First-principles data

Within PET-MAD-S 1.6 (machine-learned potential), calcite-type BaCO3 is found to have an atomic volume of 17 Å3/atom. When BaCO3 (Pnma) is measured, the volume is 15.23 Å³/atom (diffraction).
Within WC, rhombohedral HgSnCO (R3m, no. 160) is found to have an atomic volume of 16 Å3/atom.
orthorhombic CdZnSnO4 (Pmma, no. 51) was studied in MACE-MPA-0+D3(BJ) (machine-learned potential), where its atomic volume equals 13 Å3/atom.
Within GGA-PBEsol, orthorhombic ordered Cd0.75Zn0.25Se (Cmmm, no. 65) is found to have an atomic volume of 22 Å3/atom.
Within GGA-PBE, monoclinic ordered Si0.5Ge0.5 (Cm, no. 8) (biaxial ε∥ = +2%, (001) plane) is found to have an atomic volume of 23 Å3/atom.
Within PBE+D4, trigonal In2SSe2 (P3m1, no. 156) (under 6 GPa pressure) is found to have an atomic volume of 22 Å3/atom.
HfAl (P-6m2) (+1% uniaxial strain along [1-100]) was studied in PET-OMat-S (machine-learned potential), where its atomic volume equals 20 Å3/atom.
Within GGA-PBE, YAl2N3 (Immm) is found to have an atomic volume of 11 Å3/atom.
monoclinic Co7Cu (C2/m, no. 12) (uniaxially strained by +0.5% along [001]) was studied in MACE-MPA-0 (machine-learned potential), where its atomic volume equals 11 Å3/atom.
Ni4SiGe3 (Cm) was studied in GGA-PBE, where its atomic volume equals 14 Å3/atom.
trigonal ordered Mg0.5Cd0.5Se (P3m1, no. 156) (biaxial ε∥ = -0.75%, (11-20) plane) was studied in GGA-PBE, where its atomic volume equals 28 Å3/atom.
Within GGA-PBEsol, tetragonal NaMnAs (P4/nmm, no. 129) (biaxial ε∥ = +1.2%, (110) plane) is found to have an atomic volume of 19 Å3/atom. When unstrained NaMnAs (P4/nmm) is measured, the volume is 20.87 Å³/atom (diffraction).
Within PET-OMat-S (machine-learned potential), cubic Co2AgAl (Fm-3m, no. 225) is found to have an atomic volume of 13 Å3/atom.
Within DFT-LDA, alpha-SnO (P4/nmm) (+1.6% biaxial strain in the (100) plane) is found to have an atomic volume of 17 Å3/atom. When unstrained SnO (P4/nmm) is measured, the volume is 18.13 Å³/atom (296 K, diffraction).
Within MACE-MPA-0 (machine-learned potential), rhombohedral ScAlO3 (R3m, no. 160) is found to have an atomic volume of 11 Å3/atom. Experimentally, ScAlO3 (Pnma) has a volume of 9.30 Å³/atom (293 K, diffraction).
Within PET-MAD-S 1.6 (machine-learned potential), HfSi7C8 (P3m1) is found to have an atomic volume of 11 Å3/atom.
Within PET-OMAD-S (machine-learned potential), tetragonal Ba2ZrTiO6 (P4/mmm, no. 123) (biaxial ε∥ = -1%, (110) plane) is found to have an atomic volume of 13 Å3/atom.
trigonal SrNbSbS6 (P312, no. 149) (uniaxially strained by +1.5% along [0001]) was studied in GGA-PBEsol, where its atomic volume equals 25 Å3/atom.
Within MACE-MPA-0 (machine-learned potential), orthorhombic ordered GeS0.4Se0.6 (Immm, no. 71) (under 0.5 GPa pressure) is found to have an atomic volume of 22 Å3/atom.
Within PET-OMat-S (machine-learned potential), tetragonal ordered Hf0.8Zr0.2C (I4/mmm, no. 139) (biaxial ε∥ = -0.75%, (001) plane) is found to have an atomic volume of 12 Å3/atom.
Within DFT-LDA, rhombohedral ordered InTe0.5Se0.5 (R3m, no. 160) is found to have an atomic volume of 31 Å3/atom.
V2WMo (Fm-3m) was studied in GGA-PBEsol, where its atomic volume equals 14 Å3/atom.
Within GGA-PBE, Si-XII (biaxial ε∥ = +1%, (0001) plane) is found to have an atomic volume of 18 Å3/atom. Experimentally, unstrained Si (Fd-3m) has a volume of 20.02 Å³/atom (diffraction).
Within PET-MAD-S 1.6 (machine-learned potential), rhombohedral CdPbSSe (R3m, no. 160) is found to have an atomic volume of 25 Å3/atom.
rhombohedral ordered Mg0.5Zn0.5Te (R3m, no. 160) was studied in GGA-PBEsol, where its atomic volume equals 31 Å3/atom.
trigonal Al2NP (P3m1, no. 156) (biaxial ε∥ = +2.4%, (0001) plane) was studied in PET-OMat-S (machine-learned potential), where its atomic volume equals 16 Å3/atom.
Mg2Zn2S3Se (P3m1) was studied in GGA-PBEsol, where its atomic volume equals 22 Å3/atom.
Within BLYP, trigonal AuSbSe2 (P3m1, no. 156) is found to have an atomic volume of 33 Å3/atom.
Within GGA-PBEsol, La6CdInC2 (P4/mmm) (+0.8% biaxial strain in the (110) plane) is found to have an atomic volume of 28 Å3/atom.
orthorhombic Ti2Mo2CN3 (Imm2, no. 44) was studied in GGA-PBEsol, where its atomic volume equals 10 Å3/atom.
orthorhombic Pt3Pd (Cmmm, no. 65) (uniaxially strained by -0.5% along [100]) was studied in EAM (force field), where its atomic volume equals 15 Å3/atom.
Within GGA-PBEsol, cubic CaF2 (Fm-3m, no. 225) (biaxial ε∥ = +2.4%, (001) plane) is found to have an atomic volume of 14 Å3/atom. As measured, unstrained CaF2 (Fm-3m) has a volume of 13.59 Å³/atom (298 K, diffraction).